DFT results

NiSn [Pnma] by SevenNet-l3i5 (machine-learned potential) (remark: doubtful: it relaxed to a cell whose proportions differ from the given one's by over 8%) -> energy of formation -0.21 eV/atom; vs lab value: NiSn (phase not stated): formation enthalpy = -62.7 kJ/mol, or -0.325 eV/atom (298 K)
HfGeZrTiO8 [Pm], substitutional N on the O site (N_O) (next to 1 Hf and 2 Ti), x_N = 6.25% by PBEsol+U -> net spin moment of the cell 1 μB, largest spin moment on one atom 0.746 μB
B1 gadolinium mononitride by PET-OMat-S (machine-learned potential) -> volume 15.5 Å³/atom; vs lab value: volume = 15.62 Å³/atom (diffraction)
HfNb2CN2 [Imm2], (010) slab, film thickness 4.4 Å by DFT-PBEsol -> mean distance to the nearest neighbour 2.157 Å, distance between the film's outermost nuclei 2.559 Å, shortest distance between two atoms 2.105 Å
CdHfCl6 [R3], sheet, 3 layers by PBE+D3(BJ) -> theoretical band gap 3.65 eV
CdZnPbO4 [Pmma] by DFT-PBE -> theoretical band gap 0.00 eV
W2Mo5 [C2/m], (100) slab, film thickness 9.4 Å by DFT-PBEsol -> surface energy 3.69 J/m2
Hf3TaC4 [P4/mmm] by DFT-r2SCAN -> volume 12.1 Å³/atom
BiSb3Se3Te3 [Cm] by PET-OMat-S+D3(BJ) (machine-learned potential) -> volume 29.5 Å³/atom
Mg5CdO6 [C2/m] by HSE06@PBE -> theoretical widest gap near the Fermi level 4.421 eV, theoretical gap between filled and empty levels 4.421 eV
Ti4V3MoN4 [Pmm2], substitutional S on the N site (S_N) (site 2 of 4), x_S = 25% by DFT-PBEsol -> density of states within about 0.4 eV of the Fermi level 0.806 states/eV per atom
CaCuF4 [I4/mcm], neutral H interstitial (H_i), 24-atom supercell, referenced to the pure elements by DFT-r2SCAN (remark: doubtful: it includes the strain energy of another functional's geometry) -> defect formation energy 0.48 eV
manganese bismuthide (MnBi) [P63/mmc], (10-10) slab, film thickness 7.3 Å by PET-OMat-S (machine-learned potential) -> surface energy 0.63 J/m2
KYPt2P2 [Pmm2], neutral K vacancy defect (Vac_K), 24-atom supercell, referenced to the pure elements by DFT-PBE -> defect formation energy 1.41 eV
magnesium sulphide (MgS) [P63mc], (10-10) slab, film thickness 6.9 Å by SevenNet-0 (machine-learned potential) -> surface energy 0.59 J/m2
Mg2ZnCl6 [C2/m] by PBE+D3 (remark: doubtful: it includes the strain energy of another functional's geometry) -> energy of formation -1.69 eV/atom
Fe2AlB2 [Cmmm] by DFT-PBEsol -> density of states within about 0.4 eV of the Fermi level 0.495 states/eV per atom, spin polarisation near the Fermi level -5.79 %, largest spin moment on one atom 1.208 μB; vs lab value: ordered moment = 1.22 μB (for Fe, 5 K, SQUID saturation magnetization per Fe atom)
Co3Pt2Cu3 [P-4m2] by DFT-PBE -> lattice constant a 3.704 Å, lattice constant c 7.370 Å
GST-124 (GeSb2Te4) [R3m] by DFT (LDA) (remark: doubtful: the gap is so narrow that the bands may be crossed or inverted) -> theoretical band gap 0.14 eV
gallium(III) nitride (GaN) [R-3m], (11-20) slab, film thickness 7.9 Å by PET-OMat-S (machine-learned potential) -> surface energy 1.40 J/m2
La3Al11 [C2/m], substitutional Sc on the La site (Sc_La) (site 2 of 2), 1 out of 6 by DFT-PBEsol -> lattice constant a 13.66 Å, lattice constant b 10.01 Å, lattice constant c 4.351 Å, mean distance from the doped site to its 16 nearest neighbours 3.280 Å, change in volume per atom -2.102 %
InAl3O6 [R3], substitutional Cd on the In site (Cd_In), 1 out of 4 by DFT-PBE -> lattice constant a 5.012 Å, lattice constant c 13.48 Å, mean distance from the doped site to its 6 nearest neighbours 2.267 Å, change in volume per atom 0.394 %
Al3P2As [Pmn21], (100) slab, film thickness 7.9 Å by DFT-PBE -> surface energy 0.81 J/m2
GeSn3Si2N8 [Pm] by DFT-PBE -> mean electron mass 0.22 m_e
CsScMoWO8 [P3m1] by RPBE (remark: doubtful) -> hole mass (harmonic mean over directions) 3.323 m_e
Sn4C3Ge [R3m], (11-20) slab, film thickness 5.7 Å by DFT-PBE -> mean distance to the nearest neighbour 2.050 Å, distance between the film's outermost nuclei 4.360 Å, shortest distance between two atoms 1.302 Å
titanium(III) oxybromide (TiOBr) [Pmmn] by DFT (LDA) -> density of states within about 0.2 eV of the Fermi level 0.487 states/eV per atom
CuPt-ordered InGaP2 [R3m] by DFT-PBEsol -> lattice constant a 3.999 Å, lattice constant c 19.68 Å
1T-platinum(IV) selenide [P-3m1], two-dimensional (2D) nanosheet, 4 layers thick by PBE+D3(BJ) -> density of states at the Fermi level 0.207 states/eV per atom
TiFeB2 [Pmn21] by PET-OMat-S (machine-learned potential) (remark: not the ground state) -> energy of formation -0.63 eV/atom
TiPBr [P3m1], neutral Ti vacancy defect (Vac_Ti), 27-atom supercell, referenced to the pure elements by DFT (LDA) (remark: doubtful: it includes the strain energy of another functional's geometry) -> defect formation energy 3.92 eV
2H-tungsten disulphide, two-dimensional (2D) nanosheet, 3 layers thick by optB88-vdW -> ionization energy 5.42 eV; vs lab value: WS2 (R3m): ionisation energy = 5.74 eV (film, 1 layer)